DFT results

La2BiS5 (#14) was studied in r2SCAN+rVV10, where its V/N equals 25 A^3/atom.
CrHfNSe2 (P-3m1) was studied in r2SCAN+rVV10, where its V/N equals 18 A^3/atom.
Within r2SCAN+rVV10, NbVSe4 (#194) is found to have a V/N of 21 A^3/atom.
Within r2SCAN meta-GGA, Sc2NiPt2Si2 (Pbam) is found to have a V/N of 15 A^3/atom.
Within r2SCAN meta-GGA, Ti2CN (#166) is found to have a V/N of 10 A^3/atom.
Cu2MnHfS4 (#33) was studied in r2SCAN+rVV10, where its V/N equals 18 A^3/atom.
Within r2SCAN meta-GGA, TmCuZnAs2 (#156) is found to have a V/N of 19 A^3/atom.
Sc2RhO5 (#12) was studied in r2SCAN meta-GGA, where its V/N equals 12 A^3/atom.
Within r2SCAN meta-GGA, La2CuSiN4 (#1) is found to have a V/N of 15 A^3/atom.
Within r2SCAN meta-GGA, YCoHfN3 (Pnma) is found to have a V/N of 11 A^3/atom.
AlSnAsO4 (#84) was studied in r2SCAN+rVV10, where its V/N equals 13 A^3/atom.
Within r2SCAN+rVV10, ordered MoSe0.5S1.5 (#156) is found to have a V/N of 19 A^3/atom.
Within r2SCAN+rVV10, LiO3 (#102) is found to have a V/N of 11 A^3/atom. When LiO3 (Imm2) is measured, the volume is 9.78 Å³/atom (diffraction).
Within r2SCAN meta-GGA, TlYbZnCl7 (#2) is found to have a V/N of 30 A^3/atom.
Within r2SCAN meta-GGA, Fe4PS3 (P4mm) is found to have a V/N of 19 A^3/atom.
Within r2SCANh, spinel MgAl2S4 is found to have a V/N of 19 A^3/atom. In experiments on MgAl2S4 (Pnma), the volume is 19.10 Å³/atom (diffraction).